Crystal  Symmetry  Functional  Formation energy [eV per atom]  experiment
K2HgSnSe4  I-42m  r²SCAN+rVV10  -0.88  -
NH4CdCl3-type rubidium tin triiodide  -  r²SCAN+rVV10  -1.01  -
Y6Co2In  Immm  DFT-r2SCAN  -0.23  -
HfPd₃  #221  DFT-PBE  -0.85  HfPd3 (P63/mmc): formation enthalpy = -354 kJ/mol (powder, direct synthesis calorimetry)
Pa₂N₂Po  #139  DFT-r2SCAN  -1.70  -
MnZnP  #129  r²SCAN+rVV10  -0.33  -
vanadyl molybdate (VMoO₅)  #85  r²SCAN+U  -2.15  -
Ba₂BC₂N₂(CN)  #44  DFT-r2SCAN  -0.39  -
ThFe₂P₂  #139  r²SCAN+rVV10  -0.88  -
Na₂AgBi  #63  DFT-r2SCAN  -0.36  -
beta-barium tetraborate  -  DFT-r2SCAN  -2.81  -
NaFe(AsO₄)F  #15  r²SCAN+U  -1.96  -